Q: What does HSE06@PBE give for SnGe7Se5Te2S in Pm, No. 6?
A: The theoretical energy gap is 0.98 eV.

Q: What does PBEsol give for the (001) surface plane of ZrTiSi4 in C2/m, No. 12 (21.7 Å thick)?
A: The theoretical energy gap is 0.00 eV.

Q: What does PBEsol give for the (100) surface of K2HgO2 in I4/mmm (7.8 Å film)?
A: The theoretical energy gap is 1.40 eV.

Q: What does HSE06 give for rutile-type CaBr2 in P42/mnm?
A: The theoretical energy gap is 5.60 eV.

Q: What does GLLB-SC give for MgZnS2 in R3m?
A: The theoretical energy gap is 4.25 eV.

Q: What does HSE06 give for the (001) surface of LiScO2 in P41212 (8.2 Å film)?
A: The theoretical energy gap is 4.58 eV.

Task: estimate the HSE06@PBE result for the (100) surface of SnSi2Ge3 in I-4m2 (6.1 Å film, hydrogen-capped).
Answer: theoretical energy gap 1.67 eV

Q: What does LDA give for CuZr2Sb3 in P-4m2?
A: The theoretical energy gap is 0.00 eV.

Q: What does HSE06@PBE give for the (11-20) surface plane of CuPt-ordered Ga2PAs in R3m, No. 160 (8.0 Å thick)?
A: The theoretical energy gap is 1.82 eV.
In experiments on bulk GaP0.5As0.5 (alloy, F-43m), the band gap is 2.05 eV.

Q: What does PBE+D3 give for PbCdTe2 in R3m, No. 160?
A: The theoretical energy gap is 0.69 eV.

Task: estimate the PBE+D3(BJ) result for GaAl3PAs3 in R3m, No. 160.
Answer: theoretical energy gap 1.24 eV

Task: estimate the HSE06@PBE result for a sheet of WMoSe3Te in Pmc21 (1 layer).
Answer: theoretical energy gap 1.87 eV

Task: estimate the LDA result for the (001) surface of InTe in Fm-3m (12.6 Å film).
Answer: theoretical energy gap 0.00 eV
Experimentally, bulk InTe (tetragonal TlSe-type, I4/mcm) has a band gap of 0.4 eV (77 K, scanning tunnelling spectroscopy).

Task: estimate the RPBE result for RhCuAl2 in P4/mmm.
Answer: theoretical energy gap 0.00 eV

Task: estimate the LDA result for a (110)-oriented film of ZnS (roughly 10 angstroms thick).
Answer: theoretical energy gap 2.27 eV

Task: estimate the HSE06@PBE result for a 2D sheet of AlN in P-6m2, No. 187 (3 layers thick).
Answer: theoretical energy gap 3.49 eV
Measurements on bulk AlN (adamantine, P63mc) find a band gap of 6.2 eV (300 K).

Q: What does PBEsol give for the (111) surface plane of L12 Au3Ni in Pm-3m, No. 221 (11.5 Å thick)?
A: The theoretical energy gap is 0.00 eV.

Task: estimate the PBEsol result for a 2D sheet of SbGaSe2Te (remark: doubtful: the gap is so narrow that the bands may be crossed or inverted).
Answer: theoretical energy gap 0.06 eV

Task: estimate the HSE06@PBE result for a 2D sheet of SnGeS4.
Answer: theoretical energy gap 1.78 eV

Q: What does PBEsol give for TiTaC2 in R-3m?
A: The theoretical energy gap is 0.00 eV.

Q: What does HSE06@PBE give for a 2D sheet of Ga2TeSe in P6_3mc, No. 186 (1 ML)?
A: The theoretical energy gap is 1.99 eV.
Experimentally, GaTe0.5Se0.5 (alloy, monoclinic, C2/m) has a band gap of 1.8 eV (nanostructure, photoluminescence).

Task: estimate the HSE06@PBE result for the (11-20) surface plane of InGaN2 in R3m, No. 160 (10.2 Å thick).
Answer: theoretical energy gap 1.40 eV
In the lab, In0.5Ga0.5N (alloy, wurtzite, P63mc) shows a band gap of 1.75 eV (film, 295 K, optical absorption).

Task: estimate the LDA result for the (110) surface plane of SnSeS in Imma, No. 74 (8.1 Å thick).
Answer: theoretical energy gap 0.50 eV
As measured, SnSeS (alloy, P-3m1) has a band gap of 1.59 eV (nanostructure, diffuse reflectance).

Q: What does optB88-vdW give for the (0001) surface plane of alpha-quartz SiO2 in P3_121, No. 152 (12.9 Å thick)?
A: The theoretical energy gap is 3.73 eV.
As measured, bulk SiO2 (quartz, P3121) has a band gap of 9.0 eV (approximate).